DFT results

Experimentally, Ge3N4 (phase not stated) has a static permittivity of 6.5 (film).
Task: estimate the r²SCAN result for beta-Ge3N4 (P63/m) (+2.4% shear strain between [1-100] and [11-20]).
Answer: low-frequency dielectric constant 9.3

Task: estimate the r²SCAN result for Sr2GeO4 (I4/mmm) (-1% isotropic strain within the (001) plane).
Answer: low-frequency dielectric constant 14.3

Task: estimate the r²SCAN result for Lu3ScS8 (lutetium scandium sulfide) (P1).
Answer: low-frequency dielectric constant 12.1

Task: estimate the GGA-PBEsol result for Mg2CaP2O8 (P-3).
Answer: low-frequency dielectric constant 7.5

Q: What does r²SCAN give for CdBaPH (P6_3mc) (fixed BaCaPH cell) (remark: doubtful)?
A: The low-frequency dielectric constant is 18.8.

Experiment gives unstrained ZnS (F-43m) a static permittivity of 8.9 (300 K, oscillator fit to infrared reflectivity).
Task: estimate the GGA-PBEsol result for 15R-ZnS (+0.8% isotropic strain within the (0001) plane).
Answer: low-frequency dielectric constant 9.0

Q: What does GGA-PBEsol give for InAl3Ga2N6 (indium aluminum gallium nitride) (Cm)?
A: The low-frequency dielectric constant is 10.1.

Task: estimate the r²SCAN result for LiZn2GaS4 (lithium zinc gallium sulfide) (I-42m) (at a pressure of 10 GPa).
Answer: low-frequency dielectric constant 7.2

Q: What does N12 give for GaNbO4 (gallium niobium oxide) (F-43m)?
A: The low-frequency dielectric constant is 4.4.

Task: estimate the r²SCAN result for GaAlSb2O8 (P2).
Answer: low-frequency dielectric constant 11.5

Q: What does GGA-PBEsol give for HgCs2GeSe4 (I-42m)?
A: The low-frequency dielectric constant is 10.0.

Q: What does GGA-PBEsol give for NaCdPO4 (I-4) (+1.5% biaxial strain in the (100) plane)?
A: The low-frequency dielectric constant is 6.0.

Q: What does r²SCAN give for Si3GeO8 (P-4)?
A: The low-frequency dielectric constant is 4.1.

Q: What does r²SCAN give for MgCdSe2 (magnesium cadmium selenide) (Cm)?
A: The low-frequency dielectric constant is 8.1.

Q: What does r²SCAN give for Mo3WN8 (molybdenum tungsten nitride) (P-6m2)?
A: The low-frequency dielectric constant is 14.5.

Q: What does r²SCAN give for Be2CuAlTe4 (beryllium copper aluminum telluride) (I-42m) (at a pressure of 3 GPa)?
A: The low-frequency dielectric constant is 9.0.

Q: What does r²SCAN give for Sr3CaS4 (strontium calcium sulfide) (Cmmm)?
A: The low-frequency dielectric constant is 10.9.

Q: What does GGA-PBEsol give for Ga2In2SeS3 (Pm) (remark: doubtful)?
A: The low-frequency dielectric constant is 16.5.

Q: What does r²SCAN give for NbFr2OF5 (I4mm)?
A: The low-frequency dielectric constant is 6.4.

Task: estimate the GGA-PBEsol result for LiCd2AlO4 (lithium cadmium aluminum oxide) (I-42m).
Answer: low-frequency dielectric constant 9.2

Task: estimate the GGA-PBEsol result for Ba2CdO3 (barium cadmium oxide) (C2/c).
Answer: low-frequency dielectric constant 23.0

Experimentally, unstrained GeO2 (P42/mnm) has a static permittivity of 14.5 (single crystal, in the basal plane, infrared reflectance).
Task: estimate the GGA-PBEsol result for α-quartz GeO2 (under uniaxial strain of -1.6% in the [1-100] direction).
Answer: low-frequency dielectric constant 6.5

Task: estimate the r²SCAN result for Sn2CN4 (Aea2) (under uniaxial strain of +2.4% in the [001] direction).
Answer: low-frequency dielectric constant 11.1

Task: estimate the r²SCAN result for ZnInGaSe2STe (P1).
Answer: low-frequency dielectric constant 10.2

Task: estimate the GGA-PBEsol result for Zr2SiGeO8 (I-4m2).
Answer: low-frequency dielectric constant 14.2

Q: What does r²SCAN give for CdRb2F2Cl2 (I4/mmm) (at a pressure of 4.5 GPa)?
A: The low-frequency dielectric constant is 5.3.

Task: estimate the GGA-PBEsol result for Cs3H2F (Immm).
Answer: low-frequency dielectric constant 10.3

Task: estimate the r²SCAN result for Ba2Hf3S8 (C2/m).
Answer: low-frequency dielectric constant 17.9

Q: What does DFT-LDA give for BeMgSi2As4 (I-4) (remark: doubtful)?
A: The low-frequency dielectric constant is 12.6.

Q: What does r²SCAN give for NaRhS2 (P-3m1) (+1% uniaxial strain along [11-20])?
A: The low-frequency dielectric constant is 12.0.

When unstrained LuLaO3 (perovskite, Pnma) is measured, the static permittivity is 22 (single crystal).
Task: estimate the GGA-PBEsol result for perovskite LuLaO3 (under uniaxial strain of -1% in the [100] direction).
Answer: low-frequency dielectric constant 35.4

Q: What does r²SCAN give for RbKS5 (rubidium potassium sulfide) (Cm) (at a pressure of 4.5 GPa)?
A: The low-frequency dielectric constant is 5.8.